At the DFT (r2SCAN) level, Ce$_{2}$Cr$_{4}$Al$_{3}$C$_{3}$ in #12 shows a volume of 14 Å³ per atom.
At the DFT (r2SCAN) level, Ta$_{2}$MnFe$_{3}$ in #194 shows a formation energy of -0.1 eV per atom.
At the DFT (r2SCAN) level, LiAlO$_{2}$ in #12 shows a density of 3.50 g/cm³, an energy above competing phases of 19 meV/atom and a cohesive energy of 5.66 eV/atom. Measurements on LiAlO2 (phase not stated) find a density of 2.55 g/cm³.
At the DFT (PBE) level, YTa$_{2}$C$_{2}$ in #166 shows a formation energy of -0.5 eV per atom.
According to DFT (PBE), TaBeB in #62 has a volume of 10 Å³ per atom.
At the DFT (r2SCAN) level, Ba2Cr3NiAs4 in P-1 shows a net magnetic moment of 1.0 μB per atom.
At the a learned potential, on a structure that the potential relaxed and DFT didn't level, SrGeN$_{2}$ in #166 shows a volume by a learned potential, on a structure that it relaxed and DFT didn't of 12.38 Å³ per atom, a formation energy by a learned potential, on a structure that it relaxed and DFT didn't of -0.209 eV per atom and an energy above rivals by a learned potential, on a structure that it relaxed and DFT didn't of 510 meV per atom.
At the DFT (r2SCAN) level, PmAg$_{4}$Zn$_{2}$ in #139 (remark: 4f moments left out) shows a net magnetic moment of 0.0 μB per atom.
According to DFT (r2SCAN), TlCrBrCl$_{2}$ in #63 has a largest atomic moment of 3.36 μB, a magnetisation of 0.00 T and a lead of parallel spins over the best other order of -65 meV per magnetic atom.
According to r2SCAN+U+rVV10, VTcBr$_{6}$ in #84 has a largest atomic moment of 2.34 μB, a magnetisation of 0.00 T and a lead of parallel spins over the best other order of -178 meV per magnetic atom.
According to DFT (r2SCAN), FeCuAl$_{2}$ in #139 has a density of 5.63 g/cm³, a cohesive energy of 4.14 eV/atom and a states at Fermi level of 0.322 per eV per atom.
According to DFT (r2SCAN), NaMg4CuAg4 in P4/m has a formation energy of -0.1 eV per atom.
According to DFT (r2SCAN), zircon-type LuVO4 in I41/amd has a density of 6.29 g/cm³, an energy above competing phases of -202 meV/atom and a cohesive energy of 6.64 eV/atom. In experiments on it, the density is 6.23 g/cm³ (zircon type).
According to DFT (PBE), GdOs2Si2 in I4/mmm has a density of 11.57 g/cm³, a cohesive energy of 6.62 eV/atom and a states at Fermi level of 0.60 per eV per atom.
At the DFT (PBE) level, rutile-type ZrO$_{2}$ shows a shear modulus of 93 GPa and a Young's modulus of 241 GPa. As measured, ZrO2 (monoclinic, P21/c) has a shear modulus of 97 GPa (polycrystal, extrapolated to zero porosity). As measured, ZrO2 (phase not stated) has a Young's modulus of 200 GPa (structural ceramic).
At the DFT (r2SCAN) level, CsMn$_{3}$S$_{4}$ in #3 shows a theoretical band gap of 0.0 eV.
At the r2SCAN+U+rVV10 level, distorted infinite-layer CaFeO$_{2}$ shows a net magnetic moment of 0.0 μB per atom.
According to r2SCAN+U, Ca$_{2}$CrSbO$_{6}$ in #163 has a formation energy of -2.6 eV per atom.
At the DFT (r2SCAN) level, Ca$_{2}$HgTeO$_{6}$ in #14 shows a volume of 13 Å³ per atom.
At the hybrid DFT (HSE06) level, Ba$_{2}$SiTe$_{4}$ in #11 shows a theoretical band gap of 1.1 eV.
According to DFT (PBE), Cs$_{2}$Sn$_{2}$O$_{3}$ in #166 has a volume of 28 Å³ per atom. In the lab, Cs2Sn2O3 (Pnma) shows a volume of 26.63 Å³/atom (diffraction).
According to DFT (r2SCAN), Hf$_{2}$SnO$_{6}$ in #14 has a volume of 12 Å³ per atom.
According to r2SCAN+rVV10, Lu$_{2}$Bi$_{2}$Hf$_{3}$S$_{12}$ in #12 has a formation energy of -1.5 eV per atom.
According to r2SCAN+U, MgFe$_{2}$F$_{6}$ in #1 has a theoretical band gap of 3.0 eV.
According to hybrid DFT (HSE06), Hf2N2Te in I4/mmm has a theoretical band gap of 0.2 eV.
According to DFT (r2SCAN), MnRh$_{2}$H$_{3}$ in #65 has a volume of 8 Å³ per atom.
According to r2SCAN+rVV10, NiIrPS$_{3}$ in #4 has a formation energy of -0.6 eV per atom.
At the DFT (r2SCAN) level, Ta$_{6}$W$_{2}$Ir in #148 shows a formation energy of -0.2 eV per atom.
According to r2SCAN+D4, (C$_{4}$H$_{4}$N$_{2}$)(I$_{2}$) in #2 has a density of 2.72 g/cm³.
At the r2SCAN+rVV10 level, 2H-WS$_{2}$ shows a theoretical band gap of 1.1 eV. Experiment gives it a band gap of 1.35 eV (indirect).
At the hybrid DFT (HSE06) level, BiInO$_{3}$ in #62 shows a formation energy of -1.3 eV per atom.
According to r2SCAN+U, Ni$_{6}$O$_{7}$ in #12 has a net magnetic moment of 0.0 μB per atom.